First-principles data

According to r²SCAN+rVV10, B11 AuTi (ε_biax = -1.5% in the (110) plane) has a DOS near E_F (about ±0.2 eV) of 0.489 states/eV per atom and an average electron speed at the Fermi level of 4.238 10⁵ m/s.
According to r2SCAN, Mg2Hg3Te5 (I-4m2) has a hole conductivity effective mass (directional harmonic mean) of 0.175 m_0.
At the WC level, BiAlO3 (C2/m, no. 12) shows a ΔH_f of -2.21 eV per atom.
At the PBEsol level, InCu2U2 (P4/mbm, no. 127) (remark: not the ground state; without LO-TO splitting) shows a highest-frequency Γ mode without LO–TO splitting of 215 cm-1.
At the HSE06 level, AgHgPS4 (I-4) (on the lattice of NaHgPS4) shows a computed bandgap energy of 2.11 eV. When unstrained AgHgPS4 (Pc) is measured, the band gap is 2.63 eV (optical band gap).
At the HSE06+D3(BJ) level, C8H8I4 (P21/c) (+3% uniaxial strain along [010]) shows a computed bandgap energy of 3.51 eV.
According to PBEsol, Li2Ni9Fe (P4/mmm, no. 123) has a DOS near E_F (about ±0.4 eV) of 1.081 states/eV per atom, a spin polarisation of the electronic states near the Fermi level of -43.45 % and a maximum local spin moment of 2.671 μB.
At the PBEsol level, HgCd2MgS4 (P3m1, no. 156) shows a lowest q = 0 optical phonon frequency ν_opt (minus sign if imaginary) of 27.70 cm-1.
According to vdW-DF, SeF6 (Im-3m) (at 6 GPa) has a CBM effective mass of 0.66 m_0.
According to PET-MAD-S 1.6 (machine-learned potential), TlY2CsS4 (P-6m2, no. 187) has an average volume per atom of 27.7 Å3/atom.
At the WC level, SnPbTe2 (P2/m, no. 10) (remark: doubtful: it includes the strain energy of another functional's geometry) shows an energy difference ΔE with respect to the C2/m ordered configuration of 3.073 meV/atom.
According to r2SCAN, FeRuBa2O6 (Fm-3m, no. 225) (-1.5% uniaxial strain parallel to [111]) has a maximum local spin moment of 4.034 μB, a ΔE vs. the undeformed cell of 2.571 meV/atom and a longitudinal stress in uniaxial tension (+) or compression (−) of -3.987 GPa.
At the r2SCAN level, AlPd3 (Pm-3m, no. 221) shows a DOS near E_F (about ±0.2 eV) of 0.754 states/eV per atom and an average electron speed at the Fermi level of 3.669 10⁵ m/s.
At the r²SCAN+D4 level, PF3 (Ama2, no. 40) shows a CBM effective mass of 1.87 m_0.
According to HSE06+D3(BJ), hexachlorobenzene (C6Cl6) (remark: doubtful: it includes the strain energy of another functional's geometry) has a ΔH_f of -0.11 eV per atom. In the lab, C6Cl6 (P21/c) shows a formation enthalpy of -127.6 kJ/mol (298 K, quoted from CRC Handbook).
According to GW (G0W0@r²SCAN), Cu2BaO2 (I41/amd, no. 141) (lattice parameters set to SrCu2O2 values) has a computed bandgap energy of 1.89 eV.